Relaxed structures from a DFT study of Mg on Mo's site in MoTe2 (P63/mmc)

They can include metastable forms and reference structures, such as a clean host or a free molecule. Learned potentials proposed many of the starting structures, and made any amorphous part.

A periodic cell (MgMo17Te36, charge +2), relaxed in HSE06 with forces of up to 0.14 eV/Å left:
54
Lattice="10.6266 0 0 5.3133 9.2029 0 0 0 14.1809" pbc="T T T"
Te 5.326 0.976 1.609
Te 12.364 7.199 1.607
Te 1.925 0.858 1.731
Te 10.573 4.321 1.726
Te 8.94 7.203 1.667
Te 3.481 4.054 1.849
Te 7.099 4.102 1.778
Te 5.326 7.157 1.772
Te 8.816 0.994 2.069
Mo 3.74 1.897 3.544
Mo 6.81 2.046 3.545
Mg 11.069 2.32 3.547
Mo 5.331 5.123 3.545
Mo 12.385 5.367 3.544
Mo 14.036 7.934 3.546
Mo 7.229 8.001 3.54
Mo 10.698 8.222 3.546
Mo 8.779 5.335 3.55
Te 8.812 0.995 5.023
Te 3.483 4.05 5.24
Te 7.097 4.1 5.314
Te 5.329 7.155 5.317
Te 1.926 0.858 5.356
Te 10.573 4.322 5.37
Te 8.935 7.21 5.423
Te 5.324 0.973 5.482
Te 12.365 7.196 5.484
Te 7.094 2.046 8.863
Te 10.628 2.047 8.863
Te 3.546 2.051 8.866
Te 5.313 5.113 8.862
Te 8.851 5.116 8.867
Te 12.406 5.115 8.866
Te 7.083 8.177 8.868
Te 10.633 8.186 8.878
Te 14.177 8.19 8.863
Mo 1.778 1.03 10.635
Mo 5.326 1.037 10.634
Mo 8.867 1.031 10.635
Mo 3.551 4.096 10.635
Mo 7.088 4.095 10.635
Mo 10.635 4.096 10.633
Mo 5.319 7.16 10.634
Mo 8.859 7.162 10.634
Mo 12.416 7.164 10.635
Te 3.547 2.049 12.403
Te 7.096 2.046 12.406
Te 10.629 2.046 12.406
Te 5.314 5.111 12.407
Te 8.852 5.113 12.401
Te 12.405 5.113 12.402
Te 7.085 8.174 12.401
Te 10.634 8.182 12.39
Te 14.176 8.188 12.405

A periodic cell (MgMo17Te36, charge +1, net moment 1 μB), relaxed in HSE06:
54
Lattice="10.6266 0 0 5.3133 9.2029 0 0 0 14.1809" pbc="T T T"
Te 1.895 0.866 1.725
Te 5.33 0.99 1.685
Te 10.563 4.305 1.713
Te 8.897 7.191 1.651
Te 12.374 7.201 1.685
Te 8.841 1.001 1.839
Te 3.474 4.055 1.832
Te 7.092 4.093 1.78
Te 5.318 7.141 1.77
Mo 3.649 1.918 3.542
Mo 6.956 2.024 3.544
Mg 10.857 2.212 3.542
Mo 5.313 5.104 3.542
Mo 8.771 5.308 3.543
Mo 12.348 5.284 3.543
Mo 7.191 8.009 3.541
Mo 14.102 8.064 3.542
Mo 10.637 8.193 3.542
Te 8.84 1.002 5.244
Te 3.474 4.054 5.253
Te 7.091 4.093 5.307
Te 5.318 7.141 5.314
Te 1.894 0.865 5.359
Te 5.327 0.988 5.4
Te 10.564 4.304 5.374
Te 8.896 7.191 5.434
Te 12.376 7.2 5.4
Te 3.538 2.041 8.861
Te 7.083 2.042 8.861
Te 10.624 2.044 8.861
Te 5.302 5.106 8.86
Te 8.844 5.109 8.863
Te 12.394 5.11 8.859
Te 7.076 8.172 8.864
Te 10.624 8.18 8.869
Te 14.167 8.181 8.86
Mo 1.772 1.022 10.632
Mo 5.315 1.03 10.632
Mo 8.859 1.025 10.632
Mo 3.539 4.089 10.632
Mo 7.079 4.09 10.632
Mo 10.626 4.094 10.631
Mo 5.31 7.154 10.632
Mo 8.852 7.157 10.631
Mo 12.404 7.157 10.631
Te 3.538 2.041 12.404
Te 7.084 2.042 12.403
Te 10.624 2.044 12.402
Te 5.303 5.105 12.403
Te 8.845 5.109 12.399
Te 12.394 5.11 12.403
Te 7.076 8.172 12.4
Te 10.626 8.177 12.394
Te 14.166 8.179 12.402

A periodic cell (MgMo17Te36, net moment 2 μB), relaxed in HSE06 with forces of up to 0.18 eV/Å left:
54
Lattice="10.6266 0 0 5.3133 9.2029 0 0 0 14.1809" pbc="T T T"
Te 1.89 0.882 1.728
Te 5.32 0.986 1.685
Te 10.565 4.287 1.714
Te 8.893 7.184 1.665
Te 12.368 7.19 1.697
Te 8.828 1.002 1.848
Te 3.494 4.069 1.832
Te 7.093 4.086 1.778
Te 5.317 7.154 1.778
Mo 3.655 1.933 3.542
Mo 6.953 2.024 3.542
Mg 10.865 2.211 3.542
Mo 5.33 5.113 3.542
Mo 8.771 5.299 3.543
Mo 12.361 5.263 3.542
Mo 7.2 8.028 3.541
Mo 14.098 8.072 3.543
Mo 10.623 8.183 3.542
Te 8.828 1.002 5.235
Te 3.494 4.069 5.251
Te 7.093 4.085 5.306
Te 5.318 7.154 5.306
Te 1.89 0.882 5.355
Te 5.319 0.983 5.399
Te 10.566 4.284 5.37
Te 8.893 7.184 5.419
Te 12.368 7.187 5.387
Te 3.538 2.042 8.86
Te 7.082 2.042 8.861
Te 10.625 2.044 8.861
Te 5.303 5.107 8.859
Te 8.845 5.109 8.862
Te 12.394 5.109 8.857
Te 7.076 8.173 8.862
Te 10.623 8.18 8.868
Te 14.166 8.181 8.859
Mo 1.773 1.022 10.632
Mo 5.314 1.029 10.633
Mo 8.859 1.026 10.632
Mo 3.539 4.089 10.632
Mo 7.08 4.09 10.632
Mo 10.626 4.095 10.632
Mo 5.31 7.155 10.632
Mo 8.851 7.156 10.632
Mo 12.403 7.156 10.631
Te 3.537 2.042 12.406
Te 7.084 2.042 12.405
Te 10.625 2.044 12.403
Te 5.304 5.106 12.405
Te 8.845 5.108 12.401
Te 12.394 5.109 12.405
Te 7.076 8.173 12.402
Te 10.624 8.176 12.395
Te 14.165 8.179 12.403

A periodic cell (MgMo17Te36, charge -1, net moment 1 μB), relaxed in HSE06:
54
Lattice="10.6266 0 0 5.3133 9.2029 0 0 0 14.1809" pbc="T T T"
Te 1.882 0.929 1.723
Te 5.324 0.998 1.71
Te 8.783 0.978 1.739
Te 10.599 4.245 1.724
Te 8.892 7.18 1.689
Te 12.378 7.187 1.715
Te 3.499 4.075 1.818
Te 7.1 4.086 1.786
Te 5.317 7.172 1.799
Mo 3.649 1.955 3.542
Mo 6.987 2.008 3.542
Mg 10.693 2.088 3.539
Mo 5.318 5.103 3.542
Mo 12.376 5.247 3.542
Mo 8.813 5.257 3.543
Mo 7.207 8.085 3.541
Mo 14.082 8.117 3.543
Mo 10.627 8.179 3.542
Te 8.784 0.979 5.345
Te 3.5 4.074 5.265
Te 7.1 4.085 5.297
Te 5.319 7.172 5.285
Te 1.88 0.93 5.356
Te 5.325 0.997 5.373
Te 10.599 4.243 5.36
Te 8.892 7.18 5.395
Te 12.378 7.184 5.37
Te 3.541 2.045 8.857
Te 7.084 2.044 8.858
Te 10.627 2.045 8.863
Te 5.309 5.111 8.861
Te 8.851 5.111 8.858
Te 12.397 5.112 8.856
Te 7.08 8.178 8.858
Te 10.625 8.182 8.868
Te 14.168 8.181 8.855
Mo 1.78 1.022 10.633
Mo 5.316 1.033 10.633
Mo 8.854 1.023 10.632
Mo 3.54 4.09 10.632
Mo 7.087 4.09 10.632
Mo 10.629 4.1 10.632
Mo 5.314 7.162 10.633
Mo 8.851 7.157 10.632
Mo 12.407 7.157 10.631
Te 3.54 2.045 12.409
Te 7.085 2.044 12.409
Te 10.627 2.045 12.402
Te 5.31 5.11 12.404
Te 8.851 5.111 12.405
Te 12.398 5.112 12.407
Te 7.081 8.178 12.408
Te 10.627 8.178 12.396
Te 14.168 8.18 12.407

A periodic cell (MgMo17Te36, charge -2), relaxed in HSE06:
54
Lattice="10.6266 0 0 5.3133 9.2029 0 0 0 14.1809" pbc="T T T"
Te 1.882 0.95 1.733
Te 5.334 0.988 1.682
Te 10.611 4.23 1.728
Te 8.886 7.179 1.702
Te 12.381 7.197 1.697
Te 8.783 0.981 1.756
Te 3.493 4.062 1.848
Te 7.099 4.079 1.796
Te 5.311 7.176 1.799
Mo 3.684 1.915 3.543
Mo 6.96 1.995 3.541
Mg 10.677 2.086 3.541
Mo 5.325 5.117 3.542
Mo 8.82 5.256 3.542
Mo 12.357 5.292 3.541
Mo 7.192 8.096 3.542
Mo 14.078 8.11 3.543
Mo 10.643 8.19 3.542
Te 3.493 4.063 5.236
Te 1.882 0.951 5.348
Te 8.784 0.98 5.33
Te 7.099 4.078 5.286
Te 5.311 7.175 5.286
Te 5.337 0.986 5.402
Te 10.61 4.229 5.356
Te 8.886 7.178 5.382
Te 12.38 7.194 5.387
Te 3.542 2.045 8.854
Te 7.084 2.045 8.856
Te 10.626 2.045 8.862
Te 5.309 5.112 8.86
Te 8.853 5.111 8.854
Te 12.397 5.111 8.852
Te 7.081 8.178 8.854
Te 10.624 8.182 8.866
Te 14.168 8.182 8.852
Mo 1.782 1.021 10.632
Mo 5.316 1.034 10.634
Mo 8.854 1.023 10.632
Mo 3.54 4.09 10.632
Mo 7.089 4.091 10.632
Mo 10.629 4.103 10.633
Mo 5.315 7.164 10.632
Mo 8.85 7.156 10.632
Mo 12.408 7.157 10.631
Te 3.539 2.044 12.412
Te 7.087 2.044 12.411
Te 10.627 2.044 12.402
Te 5.31 5.111 12.405
Te 8.852 5.111 12.41
Te 12.398 5.111 12.41
Te 7.082 8.178 12.411
Te 10.626 8.177 12.398
Te 14.168 8.181 12.409

A periodic cell (MgMo17Te36, charge -3, net moment 1 μB), relaxed in HSE06 with forces of up to 0.11 eV/Å left:
54
Lattice="10.6266 0 0 5.3133 9.2029 0 0 0 14.1809" pbc="T T T"
Te 1.872 0.947 1.732
Te 5.331 0.987 1.675
Te 10.613 4.228 1.728
Te 8.893 7.187 1.694
Te 12.376 7.201 1.68
Te 8.805 0.992 1.761
Te 7.106 4.084 1.812
Te 5.318 7.174 1.811
Te 3.48 4.055 1.852
Mo 3.679 1.907 3.543
Mo 6.94 1.971 3.539
Mg 10.698 2.097 3.542
Mo 5.308 5.108 3.542
Mo 8.846 5.272 3.541
Mo 12.345 5.3 3.54
Mo 7.207 8.092 3.543
Mo 14.043 8.092 3.545
Mo 10.648 8.201 3.542
Te 3.48 4.056 5.231
Te 8.805 0.992 5.322
Te 7.107 4.083 5.267
Te 5.318 7.173 5.276
Te 1.874 0.947 5.351
Te 5.335 0.987 5.408
Te 10.612 4.225 5.355
Te 8.894 7.185 5.389
Te 12.374 7.197 5.404
Te 12.396 5.111 8.85
Te 14.17 8.185 8.848
Te 3.541 2.044 8.852
Te 7.086 2.043 8.853
Te 10.627 2.046 8.862
Te 5.309 5.11 8.857
Te 8.851 5.111 8.851
Te 7.079 8.177 8.85
Te 10.622 8.181 8.866
Mo 1.784 1.018 10.631
Mo 5.317 1.035 10.635
Mo 8.853 1.022 10.632
Mo 3.539 4.089 10.632
Mo 7.088 4.09 10.632
Mo 10.628 4.107 10.634
Mo 5.314 7.163 10.633
Mo 8.846 7.154 10.632
Mo 12.41 7.157 10.63
Te 3.539 2.043 12.415
Te 7.089 2.043 12.416
Te 10.628 2.045 12.403
Te 5.309 5.109 12.408
Te 8.849 5.111 12.414
Te 12.398 5.113 12.413
Te 7.08 8.178 12.414
Te 10.625 8.176 12.399
Te 14.169 8.182 12.412

A periodic cell (MgMo17Te36, charge -4), relaxed in HSE06:
54
Lattice="10.6266 0 0 5.3133 9.2029 0 0 0 14.1809" pbc="T T T"
Te 1.841 0.952 1.749
Te 5.312 0.993 1.711
Te 10.603 4.202 1.742
Te 12.373 7.182 1.721
Te 8.763 0.969 1.773
Te 3.485 4.058 1.847
Te 7.081 4.085 1.806
Te 5.305 7.153 1.807
Te 8.864 7.169 1.764
Mo 6.938 2.014 3.55
Mo 3.645 1.938 3.555
Mg 10.642 2.067 3.554
Mo 5.301 5.106 3.553
Mo 8.832 5.2 3.552
Mo 12.351 5.253 3.551
Mo 7.135 8.11 3.555
Mo 14.082 8.069 3.557
Mo 10.636 8.192 3.553
Te 8.764 0.968 5.333
Te 3.484 4.061 5.259
Te 7.083 4.083 5.294
Te 5.306 7.15 5.308
Te 8.864 7.168 5.342
Te 1.847 0.95 5.36
Te 5.317 0.992 5.394
Te 10.602 4.196 5.363
Te 12.371 7.178 5.387
Te 7.081 8.175 8.849
Te 14.17 8.184 8.848
Te 3.541 2.045 8.852
Te 7.087 2.043 8.855
Te 10.628 2.048 8.869
Te 5.311 5.113 8.859
Te 8.853 5.113 8.851
Te 12.396 5.111 8.851
Te 10.624 8.182 8.871
Mo 1.789 1.014 10.635
Mo 5.315 1.041 10.641
Mo 8.85 1.02 10.637
Mo 3.538 4.088 10.638
Mo 7.092 4.09 10.637
Mo 10.627 4.114 10.641
Mo 5.315 7.166 10.638
Mo 8.844 7.152 10.638
Mo 12.414 7.153 10.635
Te 3.539 2.044 12.425
Te 7.089 2.043 12.426
Te 10.629 2.045 12.406
Te 5.312 5.11 12.416
Te 8.849 5.113 12.426
Te 12.399 5.112 12.423
Te 7.083 8.179 12.424
Te 10.627 8.178 12.404
Te 14.168 8.183 12.421

A periodic cell (MgMo17Te36, net moment 4 μB), relaxed in HSE06:
54
Lattice="10.6266 0 0 5.3133 9.2029 0 0 0 14.1809" pbc="T T T"
Te 1.873 0.906 1.717
Te 5.32 0.995 1.706
Te 10.584 4.262 1.7
Te 8.889 7.184 1.714
Te 12.376 7.188 1.704
Te 8.824 0.997 1.819
Te 3.498 4.068 1.816
Te 7.089 4.093 1.786
Te 5.315 7.152 1.785
Mo 3.621 1.961 3.543
Mo 6.978 2.022 3.541
Mg 10.818 2.187 3.544
Mo 5.305 5.103 3.543
Mo 8.83 5.23 3.542
Mo 12.365 5.232 3.542
Mo 7.166 8.094 3.544
Mo 14.096 8.091 3.544
Mo 10.646 8.195 3.543
Te 8.824 0.996 5.266
Te 3.498 4.067 5.269
Te 7.09 4.091 5.298
Te 5.316 7.151 5.302
Te 1.877 0.903 5.372
Te 5.323 0.993 5.38
Te 10.584 4.258 5.383
Te 8.89 7.181 5.371
Te 12.375 7.185 5.381
Te 3.539 2.042 8.86
Te 7.083 2.042 8.86
Te 10.624 2.044 8.861
Te 5.306 5.108 8.859
Te 8.848 5.111 8.86
Te 12.394 5.111 8.859
Te 7.078 8.174 8.86
Te 10.623 8.178 8.865
Te 14.167 8.18 8.859
Mo 1.773 1.022 10.631
Mo 5.315 1.027 10.632
Mo 8.858 1.025 10.631
Mo 3.541 4.09 10.631
Mo 7.082 4.091 10.631
Mo 10.626 4.096 10.631
Mo 5.312 7.157 10.632
Mo 8.852 7.157 10.631
Mo 12.402 7.159 10.631
Te 3.538 2.042 12.404
Te 7.084 2.042 12.403
Te 10.624 2.043 12.401
Te 5.306 5.107 12.403
Te 8.847 5.11 12.402
Te 12.394 5.111 12.403
Te 7.079 8.174 12.402
Te 10.623 8.177 12.398
Te 14.166 8.179 12.403

A periodic cell (MgMo17Te36, charge -1, net moment 3 μB), relaxed in HSE06:
54
Lattice="10.6266 0 0 5.3133 9.2029 0 0 0 14.1809" pbc="T T T"
Te 1.883 0.918 1.733
Te 5.331 0.98 1.661
Te 10.588 4.261 1.711
Te 8.889 7.189 1.703
Te 12.373 7.199 1.683
Te 8.808 0.989 1.843
Te 7.096 4.082 1.793
Te 5.314 7.152 1.783
Te 3.485 4.06 1.851
Mo 3.681 1.908 3.542
Mo 6.934 2.006 3.544
Mg 10.815 2.196 3.542
Mo 5.323 5.113 3.542
Mo 8.814 5.267 3.542
Mo 12.35 5.294 3.542
Mo 7.174 8.077 3.542
Mo 14.092 8.071 3.542
Mo 10.652 8.203 3.542
Te 8.806 0.989 5.241
Te 3.485 4.059 5.233
Te 7.097 4.083 5.292
Te 5.314 7.152 5.3
Te 1.882 0.917 5.351
Te 5.327 0.977 5.423
Te 10.589 4.26 5.373
Te 8.889 7.187 5.381
Te 12.374 7.197 5.4
Te 3.539 2.043 8.859
Te 7.083 2.043 8.86
Te 10.624 2.044 8.86
Te 5.306 5.108 8.857
Te 8.847 5.109 8.858
Te 12.395 5.109 8.856
Te 7.078 8.174 8.858
Te 10.622 8.179 8.866
Te 14.167 8.181 8.858
Mo 1.774 1.021 10.631
Mo 5.314 1.029 10.634
Mo 8.858 1.024 10.632
Mo 3.541 4.09 10.632
Mo 7.082 4.091 10.632
Mo 10.626 4.096 10.632
Mo 5.312 7.156 10.632
Mo 8.851 7.156 10.632
Mo 12.403 7.157 10.631
Te 3.537 2.042 12.407
Te 7.085 2.042 12.405
Te 10.625 2.043 12.404
Te 5.306 5.107 12.407
Te 8.847 5.109 12.406
Te 12.395 5.11 12.406
Te 7.078 8.174 12.405
Te 10.623 8.175 12.398
Te 14.167 8.179 12.404

A periodic cell (MgMo17Te36, charge +2), relaxed in DD-RSH-CAM:
54
Lattice="10.6266 0 0 5.3133 9.2029 0 0 0 14.1809" pbc="T T T"
Te 5.329 0.979 1.615
Te 12.369 7.198 1.616
Te 1.92 0.855 1.723
Te 10.565 4.316 1.716
Te 8.939 7.204 1.659
Te 3.482 4.055 1.841
Te 7.098 4.1 1.773
Te 5.325 7.156 1.768
Te 8.827 0.999 2.029
Mo 3.725 1.905 3.544
Mo 6.836 2.046 3.545
Mg 11.059 2.315 3.545
Mo 5.326 5.12 3.545
Mo 8.776 5.332 3.55
Mo 12.381 5.348 3.547
Mo 7.228 8.001 3.541
Mo 14.048 7.957 3.548
Mo 10.694 8.221 3.546
Te 8.823 1.002 5.064
Te 3.483 4.052 5.249
Te 7.096 4.099 5.32
Te 5.328 7.156 5.322
Te 1.918 0.854 5.364
Te 10.566 4.317 5.378
Te 8.935 7.208 5.431
Te 5.327 0.979 5.476
Te 12.369 7.197 5.477
Te 7.094 2.047 8.858
Te 10.628 2.047 8.857
Te 3.546 2.051 8.862
Te 5.313 5.113 8.854
Te 8.85 5.115 8.863
Te 12.407 5.114 8.86
Te 7.083 8.176 8.863
Te 10.633 8.187 8.875
Te 14.177 8.189 8.856
Mo 1.776 1.03 10.635
Mo 5.327 1.039 10.634
Mo 8.866 1.03 10.634
Mo 3.553 4.098 10.634
Mo 7.087 4.095 10.636
Mo 10.635 4.095 10.633
Mo 5.318 7.159 10.633
Mo 8.859 7.162 10.633
Mo 12.418 7.164 10.634
Te 7.096 2.046 12.412
Te 10.629 2.046 12.411
Te 3.547 2.05 12.408
Te 5.314 5.111 12.414
Te 8.852 5.113 12.405
Te 12.405 5.113 12.406
Te 7.084 8.174 12.405
Te 10.635 8.182 12.393
Te 14.177 8.187 12.41

A periodic cell (MgMo17Te36, charge +1, net moment 1 μB), relaxed in DD-RSH-CAM:
54
Lattice="10.6266 0 0 5.3133 9.2029 0 0 0 14.1809" pbc="T T T"
Te 8.898 7.191 1.645
Te 1.894 0.865 1.716
Te 5.33 0.992 1.683
Te 10.56 4.303 1.704
Te 12.375 7.2 1.681
Te 8.845 1.004 1.83
Te 3.474 4.056 1.826
Te 7.091 4.095 1.774
Te 5.32 7.141 1.765
Mo 3.643 1.921 3.542
Mo 6.958 2.027 3.544
Mg 10.857 2.211 3.542
Mo 5.312 5.103 3.542
Mo 8.772 5.307 3.544
Mo 12.347 5.276 3.543
Mo 7.193 8.01 3.541
Mo 14.103 8.066 3.542
Mo 10.637 8.192 3.542
Te 8.844 1.006 5.252
Te 3.475 4.054 5.259
Te 7.091 4.096 5.313
Te 5.321 7.141 5.319
Te 1.892 0.864 5.367
Te 5.326 0.989 5.402
Te 10.561 4.302 5.383
Te 8.897 7.191 5.44
Te 12.376 7.198 5.403
Te 3.538 2.041 8.856
Te 7.083 2.042 8.857
Te 10.624 2.043 8.856
Te 5.302 5.106 8.855
Te 8.844 5.109 8.859
Te 12.394 5.109 8.855
Te 7.075 8.172 8.86
Te 10.624 8.18 8.866
Te 14.167 8.181 8.856
Mo 1.771 1.022 10.632
Mo 5.315 1.031 10.632
Mo 8.859 1.026 10.632
Mo 3.539 4.089 10.632
Mo 7.079 4.09 10.632
Mo 10.626 4.094 10.631
Mo 5.31 7.154 10.632
Mo 8.851 7.157 10.631
Mo 12.405 7.157 10.631
Te 3.537 2.041 12.408
Te 7.084 2.042 12.407
Te 10.623 2.043 12.407
Te 5.302 5.105 12.408
Te 8.844 5.109 12.403
Te 12.393 5.109 12.407
Te 7.076 8.172 12.404
Te 10.626 8.177 12.397
Te 14.166 8.179 12.407

A periodic cell (MgMo17Te36, net moment 2 μB), relaxed in DD-RSH-CAM with forces of up to 0.18 eV/Å left:
54
Lattice="10.6266 0 0 5.3133 9.2029 0 0 0 14.1809" pbc="T T T"
Te 1.888 0.881 1.72
Te 5.322 0.986 1.679
Te 10.563 4.287 1.706
Te 8.895 7.184 1.659
Te 12.369 7.191 1.691
Te 8.833 1.004 1.838
Te 3.491 4.069 1.829
Te 7.091 4.087 1.772
Te 5.318 7.154 1.774
Mo 3.653 1.929 3.542
Mo 6.957 2.024 3.542
Mg 10.865 2.211 3.542
Mo 5.328 5.112 3.542
Mo 8.77 5.297 3.543
Mo 12.358 5.263 3.542
Mo 7.202 8.029 3.54
Mo 14.098 8.075 3.543
Mo 10.625 8.182 3.542
Te 8.833 1.004 5.245
Te 3.492 4.069 5.254
Te 7.091 4.087 5.312
Te 5.319 7.154 5.311
Te 1.888 0.88 5.363
Te 5.322 0.984 5.405
Te 10.563 4.284 5.378
Te 8.894 7.184 5.426
Te 12.369 7.188 5.394
Te 3.537 2.042 8.856
Te 7.082 2.042 8.857
Te 10.624 2.044 8.856
Te 5.303 5.106 8.854
Te 8.845 5.108 8.858
Te 12.394 5.109 8.853
Te 7.075 8.173 8.858
Te 10.623 8.18 8.865
Te 14.166 8.181 8.855
Mo 1.773 1.022 10.632
Mo 5.314 1.03 10.633
Mo 8.859 1.026 10.632
Mo 3.539 4.09 10.632
Mo 7.079 4.09 10.632
Mo 10.626 4.095 10.632
Mo 5.31 7.155 10.632
Mo 8.85 7.156 10.631
Mo 12.403 7.156 10.631
Te 3.536 2.042 12.41
Te 7.084 2.041 12.409
Te 10.624 2.043 12.408
Te 5.303 5.106 12.41
Te 8.845 5.108 12.405
Te 12.394 5.109 12.409
Te 7.076 8.172 12.406
Te 10.624 8.176 12.399
Te 14.165 8.179 12.407

A periodic cell (MgMo17Te36, charge -1, net moment 1 μB), relaxed in DD-RSH-CAM:
54
Lattice="10.6266 0 0 5.3133 9.2029 0 0 0 14.1809" pbc="T T T"
Te 1.877 0.926 1.72
Te 5.324 0.995 1.705
Te 8.788 0.979 1.731
Te 10.6 4.246 1.719
Te 8.887 7.19 1.685
Te 12.384 7.191 1.705
Te 3.502 4.059 1.816
Te 7.106 4.085 1.801
Te 5.316 7.161 1.774
Mo 3.642 1.954 3.542
Mo 6.985 1.991 3.541
Mg 10.69 2.105 3.542
Mo 5.305 5.118 3.542
Mo 8.843 5.278 3.543
Mo 12.37 5.259 3.542
Mo 7.171 8.075 3.54
Mo 14.103 8.11 3.542
Mo 10.625 8.193 3.542
Te 3.502 4.058 5.267
Te 7.105 4.085 5.283
Te 5.317 7.161 5.31
Te 1.878 0.926 5.363
Te 5.326 0.994 5.378
Te 8.788 0.98 5.35
Te 10.601 4.247 5.369
Te 8.887 7.19 5.398
Te 12.384 7.189 5.378
Te 3.541 2.044 8.853
Te 7.083 2.043 8.853
Te 10.626 2.045 8.859
Te 5.309 5.11 8.857
Te 8.851 5.111 8.852
Te 12.397 5.111 8.851
Te 7.08 8.178 8.855
Te 10.625 8.181 8.865
Te 14.169 8.181 8.852
Mo 1.78 1.022 10.633
Mo 5.316 1.033 10.633
Mo 8.854 1.023 10.632
Mo 3.54 4.09 10.632
Mo 7.087 4.09 10.632
Mo 10.629 4.102 10.632
Mo 5.314 7.161 10.633
Mo 8.851 7.156 10.632
Mo 12.408 7.156 10.631
Te 3.541 2.044 12.414
Te 7.085 2.043 12.413
Te 10.626 2.046 12.405
Te 5.31 5.108 12.407
Te 8.851 5.11 12.41
Te 12.398 5.111 12.411
Te 7.081 8.177 12.411
Te 10.627 8.177 12.4
Te 14.168 8.18 12.411

A periodic cell (MgMo17Te36, charge -2, net moment 2 μB), relaxed in DD-RSH-CAM:
54
Lattice="10.6266 0 0 5.3133 9.2029 0 0 0 14.1809" pbc="T T T"
Te 1.88 0.95 1.724
Te 5.335 0.988 1.674
Te 8.789 0.983 1.748
Te 10.609 4.229 1.72
Te 8.885 7.179 1.695
Te 12.382 7.198 1.69
Te 3.492 4.061 1.845
Te 7.098 4.079 1.791
Te 5.31 7.176 1.795
Mo 3.683 1.912 3.543
Mo 6.962 1.991 3.541
Mg 10.68 2.087 3.541
Mo 5.324 5.119 3.542
Mo 8.822 5.256 3.542
Mo 12.354 5.293 3.541
Mo 7.193 8.097 3.542
Mo 14.078 8.113 3.543
Mo 10.644 8.19 3.542
Te 3.492 4.062 5.238
Te 8.79 0.982 5.338
Te 7.099 4.079 5.291
Te 5.311 7.176 5.29
Te 1.879 0.95 5.357
Te 5.338 0.986 5.41
Te 10.608 4.228 5.364
Te 8.886 7.178 5.389
Te 12.381 7.195 5.393
Te 8.852 5.111 8.85
Te 12.396 5.11 8.848
Te 7.081 8.178 8.85
Te 14.168 8.183 8.848
Te 3.541 2.045 8.85
Te 7.084 2.044 8.852
Te 10.626 2.045 8.858
Te 5.309 5.111 8.855
Te 10.624 8.182 8.863
Mo 1.782 1.02 10.631
Mo 5.316 1.035 10.634
Mo 8.853 1.022 10.632
Mo 3.54 4.09 10.632
Mo 7.089 4.091 10.632
Mo 10.629 4.103 10.633
Mo 5.315 7.164 10.632
Mo 8.849 7.156 10.632
Mo 12.408 7.157 10.631
Te 3.539 2.043 12.417
Te 7.087 2.044 12.416
Te 10.627 2.044 12.406
Te 5.31 5.11 12.409
Te 8.851 5.11 12.414
Te 12.398 5.111 12.414
Te 7.082 8.178 12.415
Te 10.626 8.176 12.402
Te 14.167 8.181 12.414

A periodic cell (MgMo17Te36, charge -3, net moment 1 μB), relaxed in DD-RSH-CAM with forces of up to 0.10 eV/Å left:
54
Lattice="10.6266 0 0 5.3133 9.2029 0 0 0 14.1809" pbc="T T T"
Te 1.87 0.946 1.724
Te 5.331 0.987 1.669
Te 10.611 4.227 1.72
Te 8.892 7.187 1.686
Te 12.376 7.202 1.674
Te 8.811 0.995 1.754
Te 7.107 4.084 1.806
Te 5.318 7.174 1.807
Te 3.479 4.054 1.851
Mo 3.677 1.904 3.543
Mo 6.944 1.968 3.539
Mg 10.701 2.099 3.542
Mo 5.31 5.108 3.542
Mo 8.847 5.273 3.541
Mo 12.34 5.3 3.54
Mo 7.209 8.092 3.542
Mo 14.042 8.096 3.545
Mo 10.647 8.2 3.542
Te 3.479 4.056 5.232
Te 8.811 0.995 5.33
Te 7.107 4.083 5.272
Te 5.318 7.173 5.282
Te 1.872 0.946 5.359
Te 5.336 0.987 5.414
Te 10.61 4.224 5.364
Te 8.894 7.184 5.397
Te 12.374 7.197 5.41
Te 3.541 2.044 8.848
Te 7.086 2.043 8.849
Te 8.851 5.111 8.847
Te 12.395 5.111 8.846
Te 7.079 8.177 8.846
Te 14.17 8.185 8.843
Te 10.627 2.046 8.859
Te 5.308 5.11 8.853
Te 10.622 8.181 8.863
Mo 1.784 1.017 10.631
Mo 5.317 1.036 10.636
Mo 8.852 1.022 10.632
Mo 3.539 4.089 10.632
Mo 7.088 4.09 10.632
Mo 10.627 4.107 10.634
Mo 5.314 7.163 10.633
Mo 8.846 7.154 10.632
Mo 12.41 7.157 10.629
Te 3.538 2.043 12.42
Te 7.089 2.043 12.421
Te 10.628 2.045 12.406
Te 5.309 5.109 12.412
Te 8.849 5.11 12.418
Te 12.397 5.112 12.417
Te 7.08 8.178 12.418
Te 10.625 8.175 12.402
Te 14.168 8.182 12.416

A periodic cell (MgMo17Te36, charge -4), relaxed in DD-RSH-CAM:
54
Lattice="10.6266 0 0 5.3133 9.2029 0 0 0 14.1809" pbc="T T T"
Te 1.84 0.952 1.743
Te 5.312 0.992 1.703
Te 10.603 4.204 1.736
Te 12.372 7.184 1.713
Te 8.765 0.971 1.769
Te 3.483 4.056 1.845
Te 7.082 4.085 1.802
Te 5.304 7.154 1.804
Te 8.864 7.169 1.759
Mo 6.937 2.011 3.549
Mo 3.647 1.934 3.555
Mg 10.644 2.069 3.554
Mo 5.301 5.105 3.553
Mo 8.834 5.202 3.552
Mo 12.349 5.258 3.551
Mo 7.137 8.111 3.554
Mo 14.079 8.069 3.558
Mo 10.635 8.192 3.553
Te 8.767 0.969 5.338
Te 3.481 4.06 5.261
Te 7.084 4.083 5.296
Te 5.305 7.151 5.311
Te 8.864 7.168 5.347
Te 1.847 0.95 5.365
Te 5.318 0.991 5.402
Te 10.601 4.197 5.369
Te 12.37 7.179 5.395
Te 3.541 2.045 8.848
Te 8.853 5.112 8.847
Te 12.396 5.11 8.847
Te 7.081 8.175 8.845
Te 14.17 8.184 8.844
Te 7.087 2.043 8.851
Te 10.628 2.048 8.867
Te 5.311 5.113 8.854
Te 10.624 8.182 8.868
Mo 1.79 1.013 10.635
Mo 5.315 1.042 10.641
Mo 8.849 1.019 10.638
Mo 3.539 4.088 10.638
Mo 7.091 4.09 10.637
Mo 10.626 4.115 10.641
Mo 5.315 7.165 10.639
Mo 8.843 7.152 10.638
Mo 12.415 7.152 10.635
Te 3.538 2.044 12.43
Te 7.089 2.043 12.431
Te 10.629 2.045 12.409
Te 5.312 5.11 12.421
Te 8.848 5.113 12.43
Te 12.399 5.112 12.427
Te 7.083 8.179 12.428
Te 10.627 8.177 12.407
Te 14.168 8.183 12.425
